1. cubic perovskite cesium calcium fluoride: DFT-PBE cell volume per atom 19 Å³/atom
2. In₃GaAl₃As₇ (space group #160): DFT-PBEsol cell volume per atom 25 Å³/atom
3. ZrPtS₄ (space group #10), -1% uniaxial strain along [010]: PET-OMAD-S+D3(BJ) (machine-learned potential) cell volume per atom 18 Å³/atom
4. RuNi₂Ga (space group #225): PET-OMat-S (machine-learned potential) cell volume per atom 12 Å³/atom
5. B2 VFe: DFT-r2SCAN (remark: doubtful) cell volume per atom 13 Å³/atom [measured: volume = 12.32 Å³/atom (diffraction)]
6. AgMgHBr₂ (space group #10): MACE-MPA-0 (machine-learned potential) cell volume per atom 22 Å³/atom
7. double perovskite Rb₂NaInF₆: DFT-r2SCAN cell volume per atom 16 Å³/atom
8. InNO₄ (space group #154): SevenNet-l3i5 (machine-learned potential) cell volume per atom 11 Å³/atom
9. ZnCr₂O₂Se₂ (space group #8), spins ferromagnetic: DFT-PBEsol cell volume per atom 15 Å³/atom
10. Na3TaS4 (space group P-43m): DFT-r2SCAN cell volume per atom 41 Å³/atom
11. Co₂Al₅ (space group #194): PET-MAD-S 1.6 (machine-learned potential) cell volume per atom 13 Å³/atom [measured: volume = 13.67 Å³/atom (diffraction)]
12. rutile-type iridium oxide, -2% uniaxial strain along [110]: DFT-r2SCAN cell volume per atom 10 Å³/atom [measured: unstrained IrO2 (P42/mnm): volume = 10.68 Å³/atom (diffraction)]
13. W₂MoGeSi₅ (space group #8), +3% uniaxial strain along [001]: SevenNet-0 (machine-learned potential) cell volume per atom 14 Å³/atom
14. CoNiCu (space group #156), -1.6% uniaxial strain along [11-20]: DFT-PBE cell volume per atom 11 Å³/atom
15. TiIrO4 (space group Cmmm): PW91 cell volume per atom 11 Å³/atom
16. LaErPAs (space group #160), +1% uniaxial strain along [0001]: SevenNet-0 (machine-learned potential) cell volume per atom 26 Å³/atom
17. Na₂CuInP₂ (space group #115): DFT-PBE cell volume per atom 20 Å³/atom
18. hcp copper, +1.2% biaxial strain in the (11-20) plane: PET-OMat-S (machine-learned potential) cell volume per atom 12 Å³/atom [measured: unstrained Cu (Fm-3m): volume = 11.50 Å³/atom (diffraction)]
19. CsCl-type cobalt monosilicide, at 1.5 GPa: DFT-PBE cell volume per atom 11 Å³/atom
20. CdSnO₂ (space group #99): r2SCAN+rVV10 cell volume per atom 17 Å³/atom
21. HfZr3O8 (space group Amm2): MACE-MPA-0+D3(BJ) (machine-learned potential) cell volume per atom 11 Å³/atom
22. KYO₂ (space group #166): MACE-MPA-0 (machine-learned potential) cell volume per atom 17 Å³/atom
23. ordered CuTe₀.₅Se₀.₅ (space group #187), -1% biaxial strain in the (0001) plane: MS2 cell volume per atom 18 Å³/atom
24. Al₃B₅N₈ (space group #156): PBE+D3(BJ) cell volume per atom 10 Å³/atom
25. ordered ZrSe₀.₇₅S₀.₂₅ (space group #221): DFT-r2SCAN cell volume per atom 20 Å³/atom
26. LaAlTa₂O₈ (space group #5): DFT-r2SCAN cell volume per atom 13 Å³/atom
27. Pd2PtCo3O6 (space group C2/m), +1.5% biaxial strain in the (010) plane: DFT-r2SCAN cell volume per atom 10 Å³/atom
28. In2SiF6 (space group Fm-3m): SevenNet-0 (machine-learned potential) cell volume per atom 18 Å³/atom
29. ZnGa2S4 (space group Fd-3m): PET-OMat-S (machine-learned potential) cell volume per atom 19 Å³/atom
30. Ta6AlSnC4 (space group P-6m2): PET-OMAD-S (machine-learned potential) cell volume per atom 13 Å³/atom
31. 2H-lead iodide (space group #164): DFT (LDA) cell volume per atom 39 Å³/atom [measured: volume = 41.79 Å³/atom (diffraction)]
32. KLaZrTiO₆ (space group #10), at 6 GPa: DFT-PBE cell volume per atom 13 Å³/atom